Cd₃BeTe₄ in P4̄3m, #215 by r2SCAN+rVV10 => average volume per atom 31.2 Å³/atom
BaLaCuTe₃ in Pnma, #62 by r²SCAN => average volume per atom 32.2 Å³/atom; vs measured: volume 32.60 Å³/atom (diffraction)
Ga6SbIO14F2 in C2/m by r²SCAN => average volume per atom 10.5 Å³/atom
CuGaI4 in I-4 by HSE06 => average volume per atom 40.4 Å³/atom; vs measured: volume 35.91 Å³/atom (diffraction)